Calculated properties

## Hg3SiF6 (C2/m)
rev-vdW-DF2 results
volume: 17 Å³ per atom

## SnCuTh (P-6m2, no. 187)
GGA-PBEsol results
volume: 23 Å³ per atom

## Nd₃DyB₄O₁₂ (Pm, no. 6)
r²SCAN results
volume: 11 Å³ per atom

## W₂O₃Br₄ (C2/m, no. 12)
r²SCAN results
volume: 24 Å³ per atom

## TaLi₂P₂ (P-3m1, no. 164)
r²SCAN results
volume: 15 Å³ per atom

## LiC5O4N2H3·H2O (P1)
HSE06+D3 results
volume: 9 Å³ per atom
expt.: volume = 9.52 Å³/atom (110 K, diffraction)

## La2AsO4(N3) (P-1)
r2SCAN+rVV10 results
volume: 17 Å³ per atom

## SiO₂ (P2₁, no. 4)
r2SCAN+rVV10 results
volume: 16 Å³ per atom
expt.: SiO2 (P3221): volume = 12.57 Å³/atom (diffraction)

## HfNa₂F₆ (P2₁/c, no. 14)
r²SCAN results
volume: 13 Å³ per atom

## AuOCl (P2₁/c, no. 14)
r2SCAN+D4 results
volume: 20 Å³ per atom
expt.: AuOCl (R-3): volume = 18.98 Å³/atom (diffraction)

## AgSbP14 (Pnma)
r²SCAN results
volume: 22 Å³ per atom

## SmKSe₂ (R-3m, no. 166)
r2SCAN+rVV10 results
volume: 30 Å³ per atom

## Co₂ThH₆ (P6/mmm, no. 191)
r²SCAN results
volume: 8 Å³ per atom

## Ga₈Au (I4/mmm, no. 139)
r²SCAN results
volume: 18 Å³ per atom

## LiCsTeO₃ (R3m, no. 160)
r2SCAN+rVV10 results
volume: 21 Å³ per atom

## Pb₃I₄Br₂ (R-3m, no. 166)
rev-vdW-DF2 results
volume: 40 Å³ per atom